Calculations on Sr₂Si (space group Pnma) with HSE06+D3 yield an E_form of -0.48 eV per atom. In experiments on Sr2Si (Pnma), the formation enthalpy is -119.1 kJ/mol, or -0.4115 eV/atom (powder, 298 K, Knudsen effusion mass spectrometry and weight loss).

Calculations on gamma-CuBr (space group F-43m) with r²SCAN+rVV10 yield an E_form of -0.30 eV per atom. As measured, it has a formation enthalpy of -106.5 kJ/mol (298 K).

With HSE06+D3, we obtain for BaZn₂As₂ (space group Pnma) an E_form of -0.85 eV per atom.

With r²SCAN+rVV10, we obtain for BaRu₄Sn₆ (space group I-42m) an E_form of -0.27 eV per atom.

With r²SCAN+rVV10, we obtain for Ca₂YAu₃ (space group Cmmm) an E_form of -0.83 eV per atom.

With HSE06, we obtain for Dy₂O₂Te (space group I4/mmm) an E_form of -3.15 eV per atom.

Calculations on BaCuGe (space group P-6m2) with r2SCAN yield an E_form of -0.41 eV per atom.

Calculations on LiBa2Fe2N3 (space group C2/c) with r2SCAN yield an E_form of -0.66 eV per atom.